DFT results

Cr4O24P6Zn3 (P-1, No. 2) was studied in r2SCAN+U, where its largest on-site spin moment (sphere-integrated) equals 2.37 μ_B.
S6Ti3V (R-3, No. 148) was studied in r²SCAN, where its largest on-site spin moment (sphere-integrated) equals 1.99 μ_B.
Within r²SCAN, Ga4MnPt3Sr2 (P-4m2, No. 115) is found to have a largest on-site spin moment (sphere-integrated) of 3.87 μ_B.
Within r²SCAN, In5Mn2Ti4 (P2/m, No. 10) is found to have a largest on-site spin moment (sphere-integrated) of 3.00 μ_B.
BaGdLiS3 (Cmcm, No. 63) was studied in r²SCAN, where its largest on-site spin moment (sphere-integrated) equals 6.96 μ_B and its min E(other magnetic orders) − min E(altermagnetic orders) equals -1.0 meV per magnetic atom.
Ba2CoSi2O7 (P-421m) was studied in r2SCAN+U, where its largest on-site spin moment (sphere-integrated) equals 2.54 μ_B, its mean spin-splitting energy over the uppermost 1 eV of the occupied bands equals 0.000 eV, its avg. spin splitting (CBM to CBM + 1 eV) equals 0.00 eV and its min E(other magnetic orders) − min E(altermagnetic orders) equals 0.2 meV per magnetic atom.
Sc2Fe2Ge2C (C2/m) was studied in r²SCAN, where its largest on-site spin moment (sphere-integrated) equals 2.17 μ_B.
In experiments on CaMnO3 (Pnma), the ordered moment is 2.6 μB (for Mn). CaMnO3 (R-3) was studied in r2SCAN+U, where its largest on-site spin moment (sphere-integrated) equals 2.64 μ_B.